Calculated properties

formula  symmetry  system  theory  remark  result  lab value
rhombohedral MgBe<sub>4</sub>S<sub>2</sub>Se<sub>3</sub>  #160  -  PBEsol  -  atomic volume 17.4 Å3/atom  -
C2INO  P-1  at 4 GPa  HSE06+D3  -  maximum distance from C to its first-shell neighbors 1.198 Å; volumetric change -26.54 %  -
zinc-blende CdTe  F-43m  +2% biaxial strain in the (111) plane  CHGNet 0.3.0+D3(BJ) (machine-learned potential)  -  ΔE vs. the undeformed cell 0.044 meV atom⁻¹; average in-plane stress (tensile positive) -0.031 GPa  -
tetragonal strontium selenate  #88  -2.25% (001) biaxial strain  HSE06+BSE  -  binding energy of the first direct exciton 1.693 eV; n(589 nm) with excitonic effects 1.817  -
monoclinic GaTaSe<sub>4</sub>  #13  -  r2SCAN  without LO-TO splitting  highest Γ-point phonon frequency 276 cm⁻¹  -
tetragonal ordered LiCl<sub>0.5</sub>Br<sub>0.5</sub>  #115  under an applied pressure of 1 GPa  AM05  -  calculated minimum vertical band gap 5.377 eV  -
cubic CaMgIn<sub>2</sub>  #225  -  LDA  -  longitudinal sound velocity v<sub>l</sub> (polycrystalline) 3.802 km/s; transverse acoustic velocity v<sub>T</sub> in polycrystalline form 2.028 km/s; Debye temperature from elastic constants 235.6 K  -
LaScCu2  Fm-3m  -  vdW-DF3-opt1  -  atomic volume 20.1 Å3/atom  -
Na2MgPbSe4  I-4  at 1 GPa  PET-OMAD-S (machine-learned potential)  doubtful: it relaxed to a cell whose proportions differ from the given one's by over 8%  atomic volume 27.5 Å3/atom  -
Ag2InGaSSe3  P1  -  optPBE-vdW  -  calculated energy band gap 0.22 eV  -
hexagonal InCu<sub>3</sub>  #187  -  HISS+SOC  -  mean magnitude of the group velocity on the Fermi surface 11.78 10⁵ m/s  -
tetragonal CsCoO<sub>2</sub>  #129  -  HISS  not the ground state  lowest ω<sub>opt</sub>(Γ) (< 0 if imaginary) 53.39 cm⁻¹  -
Ag2HfI6  R-3  -  PBEsol  doubtful  m<sub>e</sub>* 0.78 mₑ  -
tetragonal RuNiZn<sub>2</sub>  #123  -  MS-PBEl  -  density of states N(E) averaged over approximately E<sub>F</sub> ± 0.2 eV 0.965 states/eV per atom; mean magnitude of the group velocity on the Fermi surface 3.068 10⁵ m/s  -
trigonal RbMgBiBr<sub>6</sub>  #149  -  PBEsol  doubtful  hole effective mass (harmonic mean over directions) 6.018 mₑ  -
V5Mo2  I4/mmm  on the lattice of Ta5Mo2  PET-OMAD-S (machine-learned potential)  -  lowest ω<sub>opt</sub>(Γ) (< 0 if imaginary) 46.49 cm⁻¹  -
tetragonal AuAg<sub>2</sub>Zn  #123  -  HSE06  -  Debye temperature from elastic constants 213.5 K  -
trigonal Ba<sub>2</sub>Rh  #164  -  HISS+SOC  -  density of states N(E) averaged over approximately E<sub>F</sub> ± 0.2 eV 0.596 states/eV per atom; mean magnitude of the group velocity on the Fermi surface 4.888 10⁵ m/s  -
cubic Mn<sub>2</sub>CoSn  #216  (111) biaxial strain, ε<sub>∥</sub> = +2%, ε<sub>⊥</sub> = 0  AM05  doubtful: the run may have ended in a false, metastable or unconverged electronic or spin state  magnetic moment 2.04 Bohr magnetons per atom  unstrained Mn2CoSn (F-43m): saturation moment per atom 0.745 μB (polycrystal, 5 K, SQUID)
monoclinic Cd<sub>2</sub>Zn<sub>4</sub>SOTe<sub>4</sub>  #5  -  r2SCAN  -  avg. distance from S to its 4 NNs 2.558 Å; avg. distance from O to its 4 NNs 2.161 Å  -
tetragonal AlBP<sub>2</sub>  #115  -  HSE06  -  calculated energy band gap 1.43 eV  -
tetragonal ZnIn<sub>2</sub>GeN<sub>4</sub>  #121  -  HISS  -  atomic volume 13.1 Å3/atom  -
rhombohedral zinc silicon arsenide  #160  under an applied pressure of 4.5 GPa  LDA+SOC  -  density of states N(E) averaged over approximately E<sub>F</sub> ± 0.2 eV 0.150 states/eV per atom  -
AuAgIn4  P4/mmm  -  WC  -  density of states N(E) averaged over approximately E<sub>F</sub> ± 0.2 eV 0.353 states/eV per atom  -
orthorhombic Y<sub>2</sub>Ir<sub>2</sub>Cu  #71  -  r2SCAN  -  lowest ω<sub>opt</sub>(Γ) (< 0 if imaginary) 89.47 cm⁻¹  -
monoclinic ordered Hf<sub>0.75</sub>Ti<sub>0.25</sub>O<sub>2</sub>  #12  -2.4% (001) biaxial strain  vdW-DF  -  atomic volume 12.3 Å3/atom  -
tetragonal Ir<sub>3</sub>Zn  #123  -  LDA  -  density of states N(E) averaged over approximately E<sub>F</sub> ± 0.2 eV 0.690 states/eV per atom; mean magnitude of the group velocity on the Fermi surface 5.119 10⁵ m/s  -
Ir2Rh2Cu  Cm  at 20 GPa  PBEsol  -  density of states N(E) averaged over approximately E<sub>F</sub> ± 0.2 eV 0.894 states/eV per atom  -
LaGaSe2  Pmn21  -  HISS  -  lowest ω<sub>opt</sub>(Γ) (< 0 if imaginary) 51.22 cm⁻¹  -
tetragonal AgAu  #129  in the unit cell of AgIn  WC  doubtful  mean magnitude of the group velocity on the Fermi surface 10.68 10⁵ m/s  -
Ti3Ir2CuGa2Al  Amm2  -  r2SCAN  doubtful  λ<sub>e</sub>-ph 0.255; electronic MFP λ<sub>e</sub> (T = 300 K) 6.872 nm  -
hexagonal TiNiGe  #189  -  SOGGA  -  calculated energy band gap 0.00 eV  -